According to DFT (r2SCAN), NaSn3 in Pm-3m, No. 221 (uniaxial strain ∥ [001]: -2.4%) (remark: doubtful) has a mean Fermi velocity of 7.398 10⁵ m/s and an energy relative to the unstrained cell of 1.957 meV/atom.
According to LDA+SOC, GdRu2Ge2 in I4/mmm, No. 139 (+1% biaxial strain parallel to (001)) has a density of states within about 0.2 eV of the Fermi level of 0.713 states/eV per atom and a largest spin moment on one atom of 6.829 μB.
According to DFT-LDA, anatase-type ZrO2 has an energy of formation of -3.85 eV per atom. Experiment gives ZrO2 (baddeleyite, P21/c) a formation enthalpy of -1100.6 kJ/mol.
At the DFT (PBE) level, K2OsMoO6 in P4/mmm, No. 123 shows an energy of formation of -1.66 eV per atom.
According to PBE+D3(BJ), B2NAs in Pmm2 (on the lattice of B2NP) has a calculated band gap of 0.00 eV.
At the HSE06@PBE level, WMo3S8 in P63/mmc, No. 194 shows a calculated band gap of 1.29 eV.
At the TPSS level, body-centered cubic Nb shows a volume of 17.9 Å³ per atom. In experiments on it, the volume is 18.56 Å³/atom (diffraction).
According to DFT (r2SCAN), LuScFe4O8 in C2/m, No. 12 (remark: not the ground state) has a net moment of 1.29 μB per atom.
According to PET-OMat-S (machine-learned potential), CrRuO3 in R3c, No. 161 (remark: not the ground state; without LO-TO splitting) has a top optical phonon of 541 cm⁻¹.
At the DFT (r2SCAN) level, a nanosheet of FeCl3 shows an ionization potential of 7.88 eV.
According to DFT (PBE), AgInIr4O8 in F-43m, No. 216 has a volume of 13.1 Å³ per atom.
According to rev-vdW-DF2, HfMoPb2S4 in P-6m2, No. 187 (uniaxial strain ∥ [1-100]: +4.5%) has a density of states within about 0.2 eV of the Fermi level of 0.600 states/eV per atom, an energy relative to the unstrained cell of 14.28 meV/atom and a uniaxial stress, positive in tension of 4.285 GPa.
According to PW91, a nanosheet of SnSeTe (isotropic in-plane strain of +2.4%) has a density of states within about 0.2 eV of the Fermi level of 0.298 states/eV per atom and a mean in-plane stress, positive in tension of 1.212 N/m.
At the PET-OMat-S (machine-learned potential) level, Ni2GaAl in Fm-3m shows an energy of formation of -0.51 eV per atom.
According to DFT-LDA, LaY in R-3m, No. 166 (under 4 GPa pressure) has a volume of 28.2 Å³ per atom.
At the SevenNet-0 (machine-learned potential) level, KCrO2 in C2/m, No. 12 shows a highest zone-centre vibration of the computed cell of 511.4 cm⁻¹.
According to r2SCAN+D4, orthorhombic AgF2 (remark: doubtful: it includes the strain energy of another functional's geometry) has an energy of formation of -1.32 eV per atom. When it is measured, the formation enthalpy is -365.44 kJ/mol.
According to rigid-ion Morse (force field), Sr2SnZrO6 in P4/mmm, No. 123 (under 6 GPa pressure) has a volume of 13.5 Å³ per atom.
At the LAK level, Ti2HfMoC4 in P2/m, No. 10 shows a density of states within about 0.2 eV of the Fermi level of 0.356 states/eV per atom.
At the PBE+SOC level, a nanosheet of WTe2 (isotropic in-plane strain of +1.5%) shows an ionization potential of 4.46 eV.
At the DFT (PBE) level, RbHSO4 in P21/c shows a mean electron mass of 0.52 electron masses.
According to DFT (PBE), TaNb5Mo6Al4 in C2, No. 5 (+2.4% biaxial strain parallel to (001)) has an energy relative to the unstrained cell of 21.23 meV/atom and a mean in-plane stress, positive in tension of 8.564 GPa.
At the PET-OMat-S (machine-learned potential) level, HfIrSi2 in Pmma, No. 51 shows an energy of formation of -0.55 eV per atom.
According to PET-OMAD-S (machine-learned potential), AgCuAl3 in Cm, No. 8 (uniaxial strain ∥ [100]: +1.6%) has a volume of 15.1 Å³ per atom.